First-principles data

crystal  space group  case  theory  remark  calculated E$_{gap}$ [eV]  measured
NbTaCS  Imm2  -  PBE  -  0.00  -
MgHg$_2$SeTe$_2$  I-4m2  -  LDA  -  0.00  -
trigonal BaSi2  P-3m1  (11-20) surface, 4.0 Å film  RPBE+D3  -  0.00  bulk BaSi2 (phase not stated): band gap 1.3 eV (approximate value)
W$_3$V  Cmmm  (010) slab, 11.1 Å slab  r²SCAN  -  0.00  -
cubic indium(III) nitride  -  -  HSEsol  -  0.31  band gap 0.61 eV (zincblende, direct)
AlGaNP  P3m1  (11-20) slab, 7.0 Å slab  r²SCAN  -  1.48  -
GaIn$_2$P$_2$Sb  P3m1  -  HSE06  -  0.00  -
SnGeSi4  C2221  -  r²SCAN  -  0.61  -
PtS2  P-3m1  sheet, 5 layers  HSEsol  -  0.75  PtS2 (P-3m1): optical gap 1.6 eV (nanostructure, 1 layer)
HfSSe  C2/m  sheet, 3 layers  HSE06@PBE  -  1.26  -
willemite-II Si3N4  I-43d  -  PBEsol  -  3.95  Si3N4 (c (cubic), Fd-3m): band gap 4.8 eV
beta-vanadia  -  two-dimensional crystal, 2 monolayers  r2SCAN+rVV10  -  1.78  bulk V2O5 (Pmmn): band gap 2.17 eV
AlCoAg  I4mm  (110) slab, 10.2 Å slab  r²SCAN  -  0.00  -
TiZrBa$_2$O$_6$  P4mm  -  HSE06  -  3.91  TiZrBa2O6 (alloy, Pm-3m): band gap 3.3 eV (diffuse reflectance)
CdCrSe2  R3m  (11-20) surface, 4.2 Å film  PBEsol  doubtful: the gap is so narrow that the bands may be crossed or inverted  0.06  -
beta-cobalt  -  -  r2SCAN+rVV10  -  0.00  band gap 0 eV (A1, metallic, no gap)
In3Ga2AlP6  C2  (100) surface, 6.0 Å film  HSE06@PBE  -  1.27  -
rock salt lithium chloride  Fm-3m  (110) slab, 8.9 Å slab  HSE06@PBE  -  6.26  bulk LiCl (Fm-3m): band gap 9.4 eV
zinc blende Sn$_{0.5}$Ge$_{0.5}$  -  (110) slab, 11.0 Å film with H-terminated surfaces  LDA  -  0.22  -
In2SbBi  P4mm  -  r2SCAN+rVV10  -  0.00  -
SnPtS4  P2/m  sheet, 1 layer  HSE06@PBE  -  2.06  -
RhLi$_4$H$_4$  I4/m  -  LDA  -  0.00  -
B2 NiAl  Pm-3m  (110) surface, 16.4 Å film  revPBE  -  0.00  bulk NiAl (CsCl structure, Pm-3m): band gap 0 eV (metallic, no gap)
Co$_3$Fe  Pm-3m  -  LDA  -  0.00  -
AlBCO  P3m1  two-dimensional crystal, 3 monolayers  rev-vdW-DF2  doubtful: the gap is so narrow that the bands may be crossed or inverted  0.14  -
Zn₄SSeTe₂(010) surface  Cm  10.4 Å film  HSE06@PBE  -  2.59  -
boron nitride  -  two-dimensional crystal  PBEsol  -  4.64  -
Ga$_2$In$_2$P$_3$As  Cm  -  HSE06+D3(BJ)  -  0.84  -
barium orthostannate  -  thin (001)-oriented layer, ≈13 Å thick, Ba → Sr substitution at the outermost Ba sites  HSE06  -  4.23  -
ReMoS$_2$Te$_2$  Imm2  -  r2SCAN+rVV10  -  0.00  -
AgAl  P-6m2  (11-20) surface, 5.9 Å film  LDA  -  0.00  -
delafossite silver indium oxide  -  (10-10) slab, 4.8 Å slab  PBE  -  0.00  bulk AgInO2 (3-layer polytype, R-3m): band gap 2.1 eV (powder, diffuse reflectance)